formula & space group & system & functional & remark & result & measured \\
\hline
CaZrO$_{3}$ & #161 & - & HSE06 & - & E$_{form}$ -3.42 eV/atom & CaZrO3 (Pnma): formation enthalpy = -1767 kJ/mol (298 K, Kubaschewski's thermochemical tables) \\
YAuIn$_{5}$ & #123 & - & PBEsol & without LO-TO splitting & highest Γ-point phonon frequency 161 cm⁻¹ & - \\
ScPSe & #139 & - & PET-OMat-S (machine-learned potential) & - & wavenumber of the lowest-lying optical phonon at the Brillouin zone centre (negative if imaginary) -217.6 cm⁻¹ & - \\
Ca$_{2}$NiAuIn$_{4}$ & #38 & - & r2SCAN & - & ρ 7.319 g cm⁻³; average nearest-neighbour interatomic distance 2.785 angstrom; lattice parameter a 7.682 angstrom; b 4.418 angstrom; lattice parameter c 10.63 angstrom; mean interatomic distance between nickel and its 9 nearest neighbouring atoms 2.858 angstrom & - \\
SrAg2S2 & I41/amd & - & HSE06 & - & computed band gap 3.10 eV & - \\
SrAgZnAl$_{2}$ & #44 & - & HSE06 & - & electronic density of states near the Fermi level (within about 0.2 eV) 0.395 states/eV per atom & - \\
Lu2PdAg & P4/mmm & - & rVV10 & - & cell volume per atom 21.8 Å³/atom & - \\
K$_{2}$WO$_{2}$F$_{4}$ & #12 & - & LDA & doubtful: it includes the strain energy of another functional's geometry & E$_{form}$ -2.76 eV/atom & - \\
MnAs$_{2}$ & #58 & - & PET-OMat-S (machine-learned potential) & - & wavenumber of the lowest-lying optical phonon at the Brillouin zone centre (negative if imaginary) 89.72 cm⁻¹ & - \\
LaTaO$_{4}$ & #88 & +1.2% biaxial strain in the (001) plane & HSE06 & without LO-TO splitting & highest Γ-point phonon frequency 834 cm⁻¹ & unstrained LaTaO4 (P21/c): highest zone-centre phonon = 832 cm⁻¹ (polycrystal, 97.5% dense, infrared reflectivity fit) \\
Ti$_{4}$ZnInO$_{2}$ & #187 & - & rVV10+U & - & cell volume per atom 14.4 Å³/atom & - \\
Li$_{2}$CdGeSe$_{2}$Te$_{2}$ & #42 & +2% biaxial strain in the (010) plane & PBEsol & - & cell volume per atom 27.7 Å³/atom & - \\
YCuAg & #63 & - & PBEsol & - & bulk modulus B 92 GPa & - \\
Zn$_{5}$S$_{2}$Se$_{2}$Te & #160 & - & HSE06 & - & computed E$_{g}$^dir 1.239 eV; hole effective mass (harmonic mean over directions) 0.325 m_0 & - \\
CoAgNi4Ga2 & I4/mmm & - & vdW-DF-cx & - & net magnetic moment μ 0.24 Bohr magnetons per atom & - \\
LaRh$_{2}$B$_{2}$N & #139 & - & PBEsol & - & electronic density of states near the Fermi level (within about 0.2 eV) 0.176 states/eV per atom; G$_{Hill}$ 88.95 GPa; Young's modulus E in the Hill approximation 234.8 GPa; second-order elastic constant C$_{11}$ 311.8 GPa; second-order elastic constant C$_{12}$ 170.2 GPa; second-order elastic constant C$_{13}$ 160.2 GPa & - \\
Sr$_{2}$RuH$_{6}$ & #225 & - & PBEsol & - & ⟨ε$_{∞}$⟩ 4.470; directionally averaged long-wavelength refractive index 2.114; signed birefringence (n$_{ε}$ − n$_{ω}$) 0.000 & - \\
Cd$_{2}$Pd$_{3}$Si & #166 & - & PBEsol & - & cell volume per atom 16.1 Å³/atom & - \\
Mo$_{2}$RhCo & #47 & +3.6% uniaxial strain along [001] & PBEsol & - & wavenumber of the lowest-lying optical phonon at the Brillouin zone centre (negative if imaginary) 136.9 cm⁻¹ & - \\
ZnHgSTe & Pmm2 & - & Hartree-Fock+SOC & - & computed band gap 5.74 eV & - \\
infinite-layer SrCuO$_{2}$ & - & - & PBEsol & - & electronic density of states near the Fermi level (within about 0.2 eV) 0.182 states/eV per atom; mean Fermi velocity ⟨v$_{F}$⟩ 6.612 10⁵ m/s; G$_{Hill}$ 71.94 GPa; Young's modulus E in the Hill approximation 180.6 GPa; second-order elastic constant C$_{11}$ 272.5 GPa; second-order elastic constant C$_{12}$ 123.9 GPa & - \\
rock-salt BaO & #225 & - & AFQMC & - & cell volume per atom 21.2 Å³/atom & - \\
β1-Cu3Al & Fm-3m & +1.5% uniaxial strain along [111] & LDA & - & electronic density of states near the Fermi level (within about 0.2 eV) 0.267 states/eV per atom; mean Fermi velocity ⟨v$_{F}$⟩ 11.77 10⁵ m/s & - \\
Al$_{4}$S$_{4}$BrClI$_{2}$ & #1 & - & rVV10 & - & cell volume per atom 28.0 Å³/atom & - \\